Al2NP (P3m1), (11-20) surface, 7.0 Å film by PET-OMat-S (machine-learned potential) → surface energy 0.4 J/m2
stishovite (SiO2), (100) face, 4.2 Å thick film by RPBE → computed smallest direct gap 4.726 eV; vs lab value: bulk SiO2 (P42/mnm): optical gap = 8.75 eV (single crystal, 290 K, optical absorption threshold)
Ruddlesden–Popper Sr3Ti2O7 (I4/mmm), neutral missing Ti atom, 24 atoms per supercell by PBEsol → net spin moment of the cell 4 μB, largest spin moment on one atom 0.634 μB
Co3Cu (P-6m2) by vdW-DF-cx → density of states within about 0.4 eV of the Fermi level 0.999 states/eV per atom, spin polarisation near the Fermi level -47.62 %, largest spin moment on one atom 1.501 μB
MoSi4C5 (P3m1) by AM05 (remark: doubtful: it includes the strain energy of another functional's geometry) → formation energy 0.0 eV/atom
NbWTe4 (Cm), ultrathin sheet, 1-layer slab by PBE+D3(BJ) → mean distance to the nearest neighbour 2.739 Å, height between the outermost atoms 3.855 Å, lattice constant a 3.537 Å, lattice constant b 6.135 Å
(001)-oriented Ni3In2Bi2 surface (C2/m), 10.2 Å thick film by PBEsol → density of states within about 0.2 eV of the Fermi level 0.630 states/eV per atom
AgCuSn (I4/mmm) by SCAN → density of states within about 0.4 eV of the Fermi level 0.317 states/eV per atom